DFT results

monoclinic Zr4I5Br3 (#6) by HSEsol → calculated band gap Eg 0.87 eV
tetragonal LaRuRhAs2 (#119) by r2SCAN → density ρ 8.47 g/cm³, energy above the convex hull of competing phases 24 meV per atom, energy of cohesion 5.22 eV per atom, total density of states (TDOS) at EF 0.42 per eV per atom
rhombohedral LaZnNS (#160) by r2SCAN+rVV10 → density ρ 5.32 g/cm³, energy of cohesion 4.85 eV per atom
rhombohedral NbVF6 (#148) by r2SCAN+rVV10 → cell volume per atom 13.3 Å³ per atom
VO2(B) (#12) by r2SCAN+U → density ρ 4.04 g/cm³, energy above the convex hull of competing phases 8 meV per atom, total density of states (TDOS) at EF 0.25 per eV per atom [expt.: density = 4.05 g/cm³ (VO2(B))]
rhombohedral HfMn2 (#166) by r2SCAN → maximum on-site magnetic moment 2.86 μ_B, volume magnetization μ0M 0.53 T, absolute DOS spin polarization at EF 34 %, energy of the lowest non-ferromagnetic order relative to the ferromagnetic state -108 meV per magnetic atom
chalcopyrite BeSiN2 by AFQMC on cohesion (against r2SCAN) → cohesive energy correction ΔE_coh from AFQMC -0.01 eV per atom
Tl2InGaTe4 (I-42m) by HSE06 → calculated band gap Eg 1.12 eV [expt.: Tl2InGaTe4 (alloy, I4/mcm): band gap = 0.88 eV (photocurrent spectrum)]
hexagonal BaCa(CO3)2 (#176) by r2SCAN → calculated direct band gap 5.20 eV
monoclinic MnFeCo2P2 (#11) by PBE → density ρ 7.26 g/cm³, energy above the convex hull of competing phases 3 meV per atom, energy of cohesion 4.90 eV per atom, total density of states (TDOS) at EF 0.32 per eV per atom
rhombohedral YCr4Ti3O12 (#148) by r2SCAN+U → maximum on-site magnetic moment 3.08 μ_B, volume magnetization μ0M 0.84 T, energy of the lowest non-ferromagnetic order relative to the ferromagnetic state 2 meV per magnetic atom
monoclinic CuMnVO5 (#15) by r2SCAN+U → formation energy -1.82 eV per atom
cubic Li2Al (#216) by r2SCAN → calculated band gap Eg 0.00 eV
ScWO4 (C2/m) by DD-r2SCANH with spin-orbit coupling → calculated band gap Eg 2.30 eV
KPd2S3 (R-3m) by HSE06 → formation energy -0.73 eV per atom
tetragonal ZrCuZn (#91) by r2SCAN → maximum on-site magnetic moment 0.73 μ_B, volume magnetization μ0M 0.31 T, absolute DOS spin polarization at EF 3 %, energy of the lowest non-ferromagnetic order relative to the ferromagnetic state 41 meV per magnetic atom
monoclinic Na4Ni3FeO8 (#12) by r2SCAN → net magnetization 0.00 μ_B/atom
tetragonal LiRhIrSb (#129), treated as non-magnetic by r2SCAN → rigidity modulus 73 GPa, Young's modulus (Y) 193 GPa
orthorhombic Sr3AlSb3 (#62) by r2SCAN+rVV10 → density ρ 4.67 g/cm³, energy above the convex hull of competing phases 12 meV per atom, energy of cohesion 3.63 eV per atom [expt.: Sr3AlSb3 (orthorhombic, Cmce): density = 4.68 g/cm³ (directly measured density)]
Ni6InSn (P-6m2) by r2SCAN (remark: the magnetic order is undecided) → maximum on-site magnetic moment 0.09 μ_B, volume magnetization μ0M 0.05 T, absolute DOS spin polarization at EF 54 %, energy of the lowest non-ferromagnetic order relative to the ferromagnetic state 0.0 meV per magnetic atom
monoclinic Mg2ScRuO6 (#5) by r2SCAN → maximum on-site magnetic moment 1.57 μ_B, volume magnetization μ0M 0.00 T, energy of the lowest non-ferromagnetic order relative to the ferromagnetic state -32 meV per magnetic atom
tetragonal ScCrO4 (#141) by r2SCAN+U → maximum on-site magnetic moment 0.81 μ_B, volume magnetization μ0M 0.17 T, energy of the lowest non-ferromagnetic order relative to the ferromagnetic state 6 meV per magnetic atom
monoclinic BiGeTaO6 (#5) by r2SCAN+rVV10 → formation energy -2.23 eV per atom
orthorhombic Li4Ba3Sb4 (#71) by PBE → net magnetization 0.00 μ_B/atom